Calculated properties

InN3ScY in Imm2, orthorhombic; DFT (PBEsol); volume per atom: 12.7 Å^3/atom
Bi8K3Rb in P-4m2, tetragonal; DFT (PBE); volume per atom: 38.0 Å^3/atom
Pb2S3SeSn2 in I4/mmm, tetragonal; DFT (PBEsol); volume per atom: 25.4 Å^3/atom
fluorite-type strontium difluoride; DFT (PBEsol); volume per atom: 15.9 Å^3/atom [experimental value: volume 15.54 Å³/atom (diffraction)]
Bi2Ge2Se5 in P-3m1, trigonal; r2SCAN+rVV10; volume per atom: 25.9 Å^3/atom
RbAuI3 in C2/m; DFT (PBEsol); volume per atom: 39.1 Å^3/atom [experimental value: volume 40.85 Å³/atom (295 K, diffraction)]
open-framework elemental silicon (Si24); PBE+D2; volume per atom: 21.4 Å^3/atom [experimental value: Si (Fd-3m): volume 20.02 Å³/atom (300 K, diffraction)]
CdMgO4Zn2 in Pm, monoclinic; MACE-MPA-0+D3(BJ) (machine-learned potential); volume per atom: 13.1 Å^3/atom
GeN4Si2 in Pm, monoclinic; DFT (LDA); volume per atom: 10.9 Å^3/atom
chalcopyrite CdSiAs2 in I-42d; DFT (r2SCAN); volume per atom: 24.0 Å^3/atom
PtNi2Si6 in P-3m1; DFT (PBE); volume per atom: 14.5 Å^3/atom
α-SnS in Pnma; DFT (LDA); volume per atom: 23.2 Å^3/atom [experimental value: volume 24.19 Å³/atom (diffraction)]
SiVZr in P4/nmm, tetragonal; PET-OMat-S (machine-learned potential); volume per atom: 16.4 Å^3/atom [experimental value: volume 16.41 Å³/atom (diffraction)]
TaNb5P6 in Imm2; PET-MAD-S 1.6 (machine-learned potential); volume per atom: 15.9 Å^3/atom
MoW in Cmmm, orthorhombic; DFT (PBEsol); volume per atom: 15.5 Å^3/atom
AlGaP2 in P-4m2, tetragonal; PET-OMat-S+D3(BJ) (machine-learned potential); volume per atom: 20.2 Å^3/atom
Ni4Pd in C2/m, monoclinic; MEAM (force field); volume per atom: 11.8 Å^3/atom
AsGa2InP2 in Imm2, orthorhombic; DFT (PBE); volume per atom: 23.5 Å^3/atom
BaO6SrZr2 in P4/mmm, tetragonal; MACE-MPA-0+D3(BJ) (machine-learned potential); volume per atom: 14.9 Å^3/atom
BrPPd in P212121, orthorhombic; DFT (PBE); volume per atom: 21.8 Å^3/atom
AlSb in F-43m; DFT (PBE); volume per atom: 30.3 Å^3/atom [experimental value: volume 28.86 Å³/atom (diffraction)]
Hg3MgO3S in P3m1, trigonal; MACE-MPA-0 (machine-learned potential); volume per atom: 19.5 Å^3/atom
lanthanum(III) hydride (LaH3) in Fm-3m, cubic; PET-OMAD-S (machine-learned potential); volume per atom: 10.4 Å^3/atom
aluminium (Al) in Fm-3m, cubic; DFT (PBE); volume per atom: 16.4 Å^3/atom [experimental value: volume 16.41 Å³/atom (diffraction)]
half-Heusler AuLuSn; PET-OMAD-S (machine-learned potential); volume per atom: 23.6 Å^3/atom [experimental value: volume 23.58 Å³/atom (diffraction)]
cubic aluminum monophosphide; PBE+D3; volume per atom: 20.6 Å^3/atom
Co2ZrSi2 in Fmmm; revPBE; volume per atom: 13.8 Å^3/atom
IrNiPdRuSi8 in P2/m, monoclinic; PET-OMat-S (machine-learned potential); volume per atom: 15.1 Å^3/atom
GaInP2 in Pmn21, orthorhombic; DFT (PBEsol); volume per atom: 22.6 Å^3/atom
K2WCl6 in Fm-3m; DFT (r2SCAN); volume per atom: 25.9 Å^3/atom
SSb4Se2Te3 in Cm, monoclinic; PET-OMat-S (machine-learned potential); volume per atom: 31.3 Å^3/atom
Pb3GeSn2 in Imm2; MACE-MPA-0 (machine-learned potential); volume per atom: 36.7 Å^3/atom